DFT results

Q: What does r2SCAN give for TiTcGe (P-62m)?
A: The volume is 14.9 Å³/atom.

Task: estimate the r2SCAN result for CsZr3CoAs2S2 (R-3m).
Answer: volume 21.2 Å³/atom

Q: What does r2SCAN give for Ca4SiTe2 (Pnma)?
A: The volume is 31.4 Å³/atom.

Task: estimate the r2SCAN+rVV10 result for CsHf3ZrN5 (Pm).
Answer: volume 18.2 Å³/atom

Task: estimate the r2SCAN result for Ca(BF4)2 (P4/nnc).
Answer: volume 13.6 Å³/atom
As measured, Ca(BF4)2 (Pbca) has a volume of 12.56 Å³/atom (diffraction).

Task: estimate the r2SCAN+rVV10 result for Zn2SnGeN4 (Pmn21).
Answer: volume 12.3 Å³/atom

Task: estimate the r2SCAN result for Hf5Ta3N12 (I213).
Answer: volume 12.3 Å³/atom

Q: What does r2SCAN give for Gd8Lu4Al17Si3O45N3 (P1)?
A: The volume is 10.9 Å³/atom.

Q: What does r2SCAN give for LiNi7Mo8O32 (P2)?
A: The volume is 12.1 Å³/atom.

Q: What does r2SCAN give for Re27N8 (P-6m2) (no spin)?
A: The volume is 12.5 Å³/atom.

Task: estimate the r2SCAN result for NaCdInI2Br2 (Pnma).
Answer: volume 33.5 Å³/atom

Q: What does r2SCAN+rVV10 give for Ca3Mg5F16 (P2/c)?
A: The volume is 11.8 Å³/atom.

Q: What does r2SCANh give for Ag8Cu7Al16RhS32 (P-42m)?
A: The volume is 19.8 Å³/atom.

Q: What does r2SCAN give for Sc3Zr6Hg4B16 (P-3m1)?
A: The volume is 12.3 Å³/atom.

Q: What does HSE06 give for germanium(IV) sulfide (GeS2) (I-42d)?
A: The volume is 24.7 Å³/atom.
Experiment gives it a volume of 22.88 Å³/atom (diffraction).

Task: estimate the r2SCAN+rVV10 result for CsNbWO5F2 (Pmm2).
Answer: volume 15.5 Å³/atom

Q: What does r2SCAN give for PbY2S4 (Cmcm)?
A: The volume is 24.9 Å³/atom.

Q: What does r2SCAN+rVV10 give for Na2Ca2Th3N6 (R-3m)?
A: The volume is 16.3 Å³/atom.

Q: What does r2SCAN give for Ca2AgReO6 (P21/c)?
A: The volume is 12.8 Å³/atom.

Q: What does r2SCAN give for CaScGe (I4/mmm)?
A: The volume is 24.7 Å³/atom.

Task: estimate the r2SCAN result for Ni9Pd4SiTe25 (P3).
Answer: volume 23.8 Å³/atom

Q: What does r2SCAN give for niobia (Nb2O5) (C2/c)?
A: The volume is 14.0 Å³/atom.
In the lab, it shows a volume of 11.91 Å³/atom (diffraction).

Q: What does r2SCAN give for CdZnGaAlSbAsS2 (P21)?
A: The volume is 24.0 Å³/atom.

Task: estimate the r2SCAN result for LiRe2Al (F-43m).
Answer: volume 13.6 Å³/atom

Q: What does HSE06 give for La3Sc5O12 (Ia-3d)?
A: The volume is 14.2 Å³/atom.

Q: What does r2SCAN give for TiRu2OsAl2 (Pmma)?
A: The volume is 13.7 Å³/atom.

Task: estimate the r2SCAN result for AlHf3N5 (P-31m).
Answer: volume 15.8 Å³/atom

Q: What does r2SCAN+rVV10 give for Ac2MgHfTe6 (P21/c)?
A: The volume is 32.3 Å³/atom.

Task: estimate the r2SCAN result for MgSc2O4 (Fd-3m).
Answer: volume 11.9 Å³/atom

Task: estimate the r2SCAN+D4 result for BSe (R3m).
Answer: volume 16.4 Å³/atom

Task: estimate the r2SCAN result for Sc3HfSiO4(AsO4)3 (P-4m2).
Answer: volume 11.3 Å³/atom

Q: What does r2SCAN give for Cu3NiTe8 (R-3)?
A: The volume is 23.9 Å³/atom.